Crystal & Space group & Functional & Remark & E$_f$ [eV/atom] & measured \\
\hline
AlB$_2$As$_2$P & P3m1, trigonal & PW91 & doubtful: it includes the strain energy of another functional's geometry & -0.1 & - \\
MnNbSi2 & P21 & GGA-PBEsol & - & -0.4 & - \\
Al$_3$NPAs & P3m1, trigonal & GGA-PBE & doubtful: it includes the strain energy of another functional's geometry & -0.5 & - \\
CuIn$_4$ & Ccce, orthorhombic & GGA-PBE & - & 0.0 & - \\
LiAgO & F$\bar{4}$3m, cubic & r²SCAN & - & -0.7 & - \\
Au$_2$AgSn & Amm2, orthorhombic & GGA-PBEsol & - & -0.1 & - \\
ordered InAl$_{0.5}$Ga$_{0.5}$O$_3$ & Imm2, orthorhombic & MACE-MPA-0 (machine-learned potential) & - & -2.1 & - \\
TaSi6C7 & R3m & PET-OMat-S (machine-learned potential) & - & -0.2 & - \\
ordered NaTa$_{0.5}$Nb$_{0.5}$O$_3$ & Pm, monoclinic & GGA-PBEsol & - & -2.7 & - \\
HfPtSe4 & P2/m & PBE+D3(BJ) & - & -0.8 & - \\
InGa3Al2P6 & P3m1 & SCAN & doubtful: it includes the strain energy of another functional's geometry & -0.5 & - \\
Ag$_2$BiSn & P$\bar{6}$m2, hexagonal & r²SCAN & doubtful: it includes the strain energy of another functional's geometry & 0.2 & - \\
Be$_4$CdS$_5$ & I$\bar{4}$m2, tetragonal & SevenNet-0 (machine-learned potential) & - & -0.9 & - \\
alpha-Si$_3$N$_4$ & - & TPSS & doubtful: it includes the strain energy of another functional's geometry & -1.2 & formation enthalpy = -828.7 kJ/mol, or -1.227 eV/atom (powder, 298.15 K, fluorine combustion calorimetry) \\
BaMnAsBi & I4/mmm, tetragonal & r²SCAN & doubtful: it includes the strain energy of another functional's geometry & -0.9 & - \\
Cs3CuS & P63/mmc & GGA-PBE & doubtful: it includes the strain energy of another functional's geometry & -0.3 & - \\